Simulation summary

We ran r2SCAN shifted to the HSE06 gap on 2H-SiC in P6_3mc and found that its refractive index at 589 nm (across c) is 2.54 and its refractive index at 589 nm (along c) is 2.61. Experiment gives it a refractive index of 2.648 (at 546.1 nm, in the basal plane, minimum deviation) and a refractive index of 2.6161 (along c, Cauchy fit to minimum-deviation data). We ran r2SCAN on trigonal CaPdPt2Si2 in P-3m1 and found that its absorption of a small sphere in water (400 to 700 nm) is 26 μm²/μm³ and its absorption of a small sphere in water (700 to 1350 nm) is 3.6 μm²/μm³. We ran r2SCAN on cubic RhInSb in F-43m and found that its elastic constant (C11) is 160 GPa, its elastic constant (C12) is 89.5 GPa and its elastic constant (C44) is 28.0 GPa. We ran r2SCAN on monoclinic Eu3ReO6 in P2_1/c and found that its site moments (Re) is 1.08 μB. When tetragonal Sc5Co2Zn in I4/mcm is calculated with r2SCAN, the nearest neighbours (Sc–Co) is 2.64 Å and the nearest neighbours (Sc–Zn) is 2.98 Å. When monoclinic WIr2Pt4 in C2/m is calculated with r2SCAN, the mean Bader charge (W) is 1.41 e, the mean Bader charge (Ir) is -0.22 e and the mean Bader charge (Pt) is -0.24 e. When triclinic SrZnFe(PO4)2 in P-1 is calculated with r2SCAN+U, the electrons per atom (filled shells, Zn 3d) is 9.9, the band centre from the valence band top (filled shells, Zn 3d) is -5.85 eV, the electrons per atom (filled shells, Fe 3d) is 6.2, the band centre from the valence band top (filled shells, Fe 3d) is -3.25 eV, the electrons per atom (filled shells, P 3p) is 1.0 and the band centre from the valence band top (filled shells, P 3p) is -6.60 eV. When tetragonal LaZnGaAl2 in I-4m2 is calculated with r2SCAN, the field gradient Vzz (La) is 3.79 ×10²¹ V/m², the field gradient's asymmetry (La) is 0.00, the quadrupole coupling size (La) is 18.9 MHz, the highest NQR line (La) is 4.05 MHz, the field gradient Vzz (Zn) is -5.03 ×10²¹ V/m² and the field gradient's asymmetry (Zn) is 0.00.